Simulation summary

formula & space group & method & result & experiment \\
\hline
monoclinic FeNbO4 & P2/c & r2SCAN & volumetric mass density 5.40 g cm⁻³; energy relative to competing phases -2 meV atom⁻¹; energy of cohesion 6.13 eV/atom & - \\
AgAlCs$_{2}$F$_{6}$ & Fm-3m, #225 & AFQMC on the volume (with the RPA's size correction and r²SCAN's curve) & B$_{AFQMC}$ 54 GPa; V$_{AFQMC}$ 16.32 A^3/atom & - \\
chalcopyrite copper aluminium disulphide & - & AFQMC on the volume (with the RPA's size correction and r²SCAN's curve) & B$_{AFQMC}$ 83.8 GPa; V$_{AFQMC}$ 18.49 A^3/atom & bulk modulus = 94 GPa (chalcopyrite), volume = 18.57 Å³/atom (diffraction) \\
zincblende argentous fluoride & - & r2SCAN & average volume per atom 19.1 A^3/atom & AgF (Fm-3m): volume = 14.89 Å³/atom (diffraction) \\
wurtzite lithium chloride & - & r2SCAN & E(NaCl-type) − E(this structure) -1 meV atom⁻¹ & - \\
cubic cesium strontium chloride & - & r²SCAN+rVV10 & volumetric mass density 3.05 g cm⁻³; energy relative to competing phases 36 meV atom⁻¹; energy of cohesion 4.01 eV/atom & - \\
GeInTe$_{3}$ & P-31m, #162 & r²SCAN+rVV10 & bulk modulus K 27 GPa & - \\
SrPbMnS4 & Fdd2 & r²SCAN+U & largest atom-resolved magnetic moment 4.29 μ_B; net magnetization 0.00 T; energy change from FM to the most stable non-FM ordering -10 meV per magnetic atom & - \\